Calculated properties

GeBiSbTe₄, two-dimensional crystal, +3% uniaxial strain along a shortest lattice vector by GGA-PBEsol -> transverse in-plane strain ε_trans -0.776 %
CuWS4 (P-1) by DFT-LDA -> volume per atom 17.8 A^3/atom
LiIrGa2 (Fm-3m) by GGA-PBEsol -> volume per atom 13.7 A^3/atom [lab value: volume 13.53 Å³/atom (diffraction)]
In₂AuNi (#12) by PET-OMat-S (machine-learned potential) -> ΔH_f -0.15 eV/atom
BiSrBaCl (#123) by BLYP -> bulk modulus B_0 23 GPa
ZrSc₂Ba (#187) by GGA-PBEsol -> theoretical electronic band gap 0.00 eV
FeMn (#221) by r²SCAN -> density of states within about 0.2 eV of the Fermi energy 0.837 states/eV per atom, ⟨v_F⟩ 3.257 10⁵ m/s, near-E_F spin polarization 91.09 %, G_H 45.90 GPa, VRH-averaged elastic modulus E 122.9 GPa, second-order elastic constant C11 190.6 GPa
VHfS₄, two-dimensional crystal, -0.8% uniaxial strain in its plane, at right angles to a shortest lattice vector by GGA-PBEsol -> magnetic moment 0.17 Bohr magnetons per atom
ZnPdEu (#62) by PBE+U -> unit-cell parameter a 7.440 angstrom, lattice parameter b 4.562 angstrom, length of lattice vector c 7.859 angstrom
akimotoite (MgSiO₃) (#148), -1.5% biaxial strain in the (0001) plane by GGA-PBEsol -> strain component in the direction normal to (0001) 0.701 %
NbO2, sheet, +0.8% uniaxial strain along a shortest lattice vector by r²SCAN (remark: doubtful: the cells may differ in a second way, such as a distortion that only some of them made, so their differences needn't come from the stated change) -> work function 7.15 eV
Si (#12), +3.6% uniaxial strain along [100], other dimensions held by GFN1-xTB (tight binding) (remark: without LO-TO splitting) -> highest Γ-point phonon frequency 444 cm-1 [lab value: unstrained Si (Fd-3m): highest zone-centre phonon 520 cm⁻¹ (Raman scattering)]
In₂Zn₃S₆ (#156) by PBE+D3(BJ) -> ΔH_f -0.73 eV/atom
Ta₄GeC₃ (#215) by r²SCAN+rVV10 -> bulk modulus B_0 186 GPa
Ag₃AsO₃ (#161), +1% biaxial strain in the (0001) plane by GGA-PBEsol -> volume per atom 13.9 A^3/atom
Ga4SeS3 (P3m1), -2.4% biaxial strain in the (0001) plane by PET-MAD-S 1.6+D3(BJ) (machine-learned potential) -> E_strained − E_unstrained 12.17 meV per atom, mean in-plane normal stress in the tension-positive convention -3.850 GPa
MgScS2I (I-4m2), on the lattice of MgScSe2I by GGA-PBEsol -> lowest q = 0 optical phonon frequency ν_opt (minus sign if imaginary) 40.09 cm-1, ⟨ε_∞⟩ 5.344, isotropically averaged refractive index n(λ → ∞) 2.312
Au₂CuSb₂ (#139) by r²SCAN+SOC -> theoretical electronic band gap 0.00 eV
CuPt-ordered GaInSb₂, -1.2% uniaxial strain along [0001] by SevenNet-0 (machine-learned potential) -> volume per atom 33.1 A^3/atom
CsCl-type CsH by GW (G₀W₀@LDA) -> theoretical electronic band gap 4.26 eV [lab value: CsH (Fm-3m): band gap 4.4 eV (at zero pressure)]
BaSiN2 (Cmce) by GGA-PBE -> unit-cell parameter a 5.657 angstrom, lattice parameter b 11.59 angstrom, length of lattice vector c 7.652 angstrom, mass per unit volume 5.120 g/cm3, average distance from each atom to its closest neighbor 2.019 angstrom, smallest first-neighbour distance of nitrogen 1.732 angstrom [lab value: a = 5.605, b = 11.361, c = 7.585 Å (150 K, diffraction, on the paper's own axes)]
GaScYN₃ (#44) by PET-OMat-S (machine-learned potential) -> volume per atom 12.2 A^3/atom
HfGeO4 (P-4m2), on the lattice of HfTiO4 by GW (G₀W₀@PBE) -> theoretical minimum direct band gap 1.814 eV
rock-salt InN (Fm-3m), -2.25% biaxial strain in the (001) plane by GGA-PBEsol -> E_strained − E_unstrained 13.90 meV per atom, mean in-plane normal stress in the tension-positive convention -8.062 GPa